tin oxide (Sn3O4) in P2_1/c, monoclinic by HSE12s -> computed largest energy gap near the Fermi level 2.722 eV, computed energy gap between occupied and unoccupied states 2.722 eV; vs experiment: Sn3O4 (P21/c): band gap = 2.46 eV (powder, nanostructure, UV-vis diffuse reflectance)
Hf2TiPt2Ni2As4 in Pm, monoclinic by r2SCAN -> electronic DOS in a window of about ±0.4 eV centered on the Fermi energy 0.322 states/eV per atom
(110) intermetallic Ti3Nb2Ru5 surface in P4/mmm, tetragonal, film 4.3 angstroms in thickness by r2SCAN -> surface formation energy 2.35 J/m^2
PdAsS in P213, (001) surface, 5.9 Å film by sX-LDA -> computed band gap 0.00 eV
(10-10) intermetallic CoPt2Ni3 surface in P-3m1, trigonal, film 6.8 angstroms in thickness by LDA -> work function 5.13 eV
Ca2VO3 in C2/m, neutral O vacancy (next to 3 Ca and 3 V), 48-atom cell by r2SCAN+D3(BJ)-ATM -> total spin magnetic moment of the cell 0.000 μ_B, maximum atom-resolved spin moment 2.316 μ_B
(010) intermetallic PdIn2 surface in Fddd, orthorhombic, film 9.8 angstroms in thickness by BEEF-vdW -> work function 4.26 eV
Mg3Cd4S6Se in Cm, monoclinic, Cl-on-S substitution (site 2 of 6), 1 of 12 replaced by LDA -> computed largest energy gap near the Fermi level 1.272 eV, computed energy gap between occupied and unoccupied states 0.000 eV
sodium silver thallium chloride (Na2AgTlCl6) in R3, rhombohedral, Pb-on-Tl substitution, 1 of 4 replaced by r2SCAN -> lattice constant a 6.898 Å, c 18.54 Å, average of the 6 shortest interatomic distances from the doping site 2.798 Å, relative variation of the volume per atom 1.141 %
tantalum cobalt silicide (Ta4CoSi) in P4/mcc, tetragonal, (101) surface plane, film 7.7 angstroms in thickness by HISS -> computed band gap 0.00 eV
Mg3WRh4 in I4/mmm by r2SCAN+SOC -> electronic DOS in a window of about ±0.4 eV centered on the Fermi energy 0.366 states/eV per atom
(10-11) intermetallic Rh2ZnSn4 surface in R-3m, rhombohedral, film 3.7 angstroms in thickness by HSE12s -> work function 4.35 eV